Magnéli phase Ti5O9: calculated and measured properties

Volume: calculated: r2SCANh 10.52 Å³/atom; HSE06 10.58 Å³/atom; r²SCAN 10.54 Å³/atom; r2SCAN+U 10.7 Å³/atom | experiment: 10.61 Å³/atom (diffraction)
Cohesive energy: calculated: r²SCAN 6.78 eV/atom | experiment: 6.5731 eV per atom (triclinic, 0 K)
Formation energy: calculated: r2SCAN+U -3.253 eV/atom; HSE06 -3.156 eV/atom; r²SCAN -3.284 eV/atom; r2SCANh -3.321 eV/atom | experiment: -4319.5 kJ/mol, or -3.1978 eV/atom (formation enthalpy, 298 K)
Density: calculated: r²SCAN 4.31 g/cm³; r2SCANh 4.32 g/cm³; r2SCAN+U 4.25 g/cm³; HSE06 4.3 g/cm³ | experiment: 4.31 g/cm³ (triclinic, X-ray density)